intermetallic Hf4Fe2IrRh (P4/mmm) by PET-OMat-S (machine-learned potential) => ΔH_f -0.6 eV/atom
MgBi2O6 (P-31m) by DFT-HSE06 => mean atomic volume 13 Å3/atom
VSiP (P4/nmm) by DFT-PBEsol => near-Fermi-level density of states (DOS, window half-width ≈ 0.2 eV) 0.209 states/eV per atom, VRH shear modulus G 129.7 GPa, VRH-averaged elastic modulus E 313.3 GPa, C11 355.3 GPa, C12 109.5 GPa, C13 61.74 GPa
Pb2Sn2MgCdS6 (C2) by optB88-vdW => hole eff. mass (directional harmonic avg.) 0.281 m0
methane (I-43m), pressurized to 0.5 GPa by HSE06+D3 (remark: doubtful: two programs disagree under rVV10) => mean atomic volume 9 Å3/atom
magnesium nickel palladium oxide Mg2NiPdO6 (R3) by DFT-r2SCAN => mean atomic volume 10 Å3/atom
TiPtS3Se (Pm) by DFT-PBEsol => hole eff. mass (directional harmonic avg.) 0.788 m0
Hf3GeO8 (Cmmm) by SevenNet-0 (machine-learned potential) => ΔH_f -2.9 eV/atom
SeO2 (Cc) by PBEsol+D3(BJ) => calculated band gap 3.3 eV
ScSiGe (Cmcm) by DFT-PBEsol => K_0 91 GPa
cesium rhodium iodide Cs2RhI5 (P4/mmm) by DFT-r2SCAN => theoretical density 4.535 g/cm^3, average nearest-neighbour interatomic distance 3.036 Å, lattice constant a 8.119 Å, length of lattice vector c 5.573 Å, average distance from the I site to the atoms in its nearest-neighbour shell 2.728 Å
tetragonal zircon bismuth vanadate (I41/amd) by PET-MAD-S 1.6 (machine-learned potential) => mean atomic volume 14 Å3/atom; vs measured: volume = 14.63 Å³/atom (diffraction)
intermetallic Ti2Cu3 (I4/mmm) by HISS (remark: doubtful: the k-mesh, or the interpolation on it, may be too coarse) => net magnetization 0.4 μB/atom
strontium zirconium nitride Sr2Zr2N5 (P4/mmm) by DFT-r2SCAN => mean atomic volume 16 Å3/atom
VBiO3 (Pm-3m) by SCAN (remark: not the ground state) => mean atomic volume 12 Å3/atom
ZrS (P63/mmc) by DFT-HSE06 => ΔH_f -1.7 eV/atom